{"compound": "CaMgYTaO6", "space_group": "F-43m, no. 216", "method": "r2SCAN", "volume [Å³ per atom]": 12.0}
{"compound": "K2MnGeF6", "space_group": "R-3, no. 148", "system": "ε_biax = -2% in the (0001) plane", "method": "r2SCAN", "volume [Å³ per atom]": 15.3}
{"compound": "In4Al3Sb7", "space_group": "R3m", "system": "-1.5% biaxial strain in the (0001) plane", "method": "HSE06", "volume [Å³ per atom]": 31.8}
{"compound": "ordered K2LiAl0.5Ga0.5P2", "space_group": "I222, no. 23", "system": "at p = 8 GPa", "method": "PET-MAD-S 1.6 (machine-learned potential)", "volume [Å³ per atom]": 19.3}
{"compound": "Be8CoIrAl2", "space_group": "P-4m2, no. 115", "system": "at p = 6 GPa", "method": "PBEsol", "volume [Å³ per atom]": 8.8}
{"compound": "Mn3N", "space_group": "P6_322, no. 182", "system": "ε_biax = +1.6% in the (10-10) plane", "method": "SevenNet-l3i5 (machine-learned potential)", "volume [Å³ per atom]": 10.8}
{"compound": "BeMg3SeTe3", "space_group": "Amm2, no. 38", "method": "HSE06", "volume [Å³ per atom]": 28.8}
{"compound": "UV2", "space_group": "P6/mmm, no. 191", "method": "PBEsol+U", "volume [Å³ per atom]": 15.8}
{"compound": "C2H8FN4O4P", "space_group": "Cc, no. 9", "system": "at p = 3 GPa", "method": "PET-MAD-S 1.6+D3(BJ) (machine-learned potential)", "volume [Å³ per atom]": 8.1, "measured": "C2H8FN4O4P (Cc) at ambient pressure: volume = 9.40 Å³/atom (120 K, diffraction)"}
{"compound": "V5Mo3", "space_group": "P4/mmm, no. 123", "system": "under uniaxial strain of +2.4% in the [001] direction", "method": "r2SCAN", "volume [Å³ per atom]": 14.2}
{"compound": "NbMo2Se2Te4", "space_group": "P3m1", "method": "r²SCAN+rVV10", "volume [Å³ per atom]": 25.2}
{"compound": "corundum-type Ga2O3", "method": "vdW-DF3-opt2", "volume [Å³ per atom]": 9.8, "measured": "Ga2O3 (C2/m): volume = 10.44 Å³/atom (273 K, diffraction)"}
{"compound": "InCuO", "space_group": "P2_1/m, no. 11", "method": "MACE-MPA-0 (machine-learned potential)", "remark": "doubtful: it relaxed to a cell whose proportions differ from the given one's by over 8%", "volume [Å³ per atom]": 18.1}
{"compound": "ordered AlP0.4As0.6", "space_group": "I-4m2, no. 119", "system": "at p = 1 GPa", "method": "PET-MAD-S 1.6 (machine-learned potential)", "volume [Å³ per atom]": 21.6}
{"compound": "C9H7P3", "space_group": "P-1, no. 2", "system": "ε_biax = +1% in the (001) plane", "method": "r²SCAN+D3(BJ)", "volume [Å³ per atom]": 13.2}
{"compound": "ZrCu4Cd", "space_group": "F-43m, no. 216", "method": "HSE06", "volume [Å³ per atom]": 14.6}
{"compound": "KNbO3", "space_group": "Pm-3m", "system": "-1% uniaxial strain along [001]", "method": "LDA", "volume [Å³ per atom]": 12.3, "measured": "unstrained KNbO3 (P4mm): volume = 12.98 Å³/atom (diffraction)"}
{"compound": "C3H8ClNO4", "space_group": "P21/c", "system": "at 1 GPa", "method": "r²SCAN+D3(BJ)", "volume [Å³ per atom]": 8.5, "measured": "C3H8ClNO4 (P21/c) at ambient pressure: volume = 9.71 Å³/atom (293 K, diffraction)"}
{"compound": "C7H6ClNO4S", "space_group": "P-1, no. 2", "system": "under uniaxial strain of -1.5% in the [001] direction", "method": "r²SCAN+D3(BJ)", "volume [Å³ per atom]": 10.7, "measured": "unstrained C7H6ClNO4S (P-1): volume = 11.39 Å³/atom (298 K, diffraction)"}
{"compound": "Li2HfF6", "space_group": "P-31m, no. 162", "method": "PET-OMAD-S (machine-learned potential)", "volume [Å³ per atom]": 10.9, "measured": "volume = 11.06 Å³/atom (293 K, diffraction)"}
{"compound": "HfTi2Ga4", "space_group": "Immm, no. 71", "method": "SG4", "volume [Å³ per atom]": 16.1}
{"compound": "Li3PSe4", "space_group": "Pmn2_1, no. 31", "system": "ε_biax = -0.8% in the (010) plane", "method": "PBEsol", "volume [Å³ per atom]": 22.4}
{"compound": "C20H16Br2", "space_group": "P-1, no. 2", "system": "at p = 4.5 GPa", "method": "rVV10", "volume [Å³ per atom]": 8.6, "measured": "C20H16Br2 (P-1) at ambient pressure: volume = 10.60 Å³/atom (133 K, diffraction)"}
{"compound": "Mo4WAl", "space_group": "C2/m, no. 12", "system": "ε_biax = +2% in the (001) plane", "method": "PBEsol", "volume [Å³ per atom]": 15.6}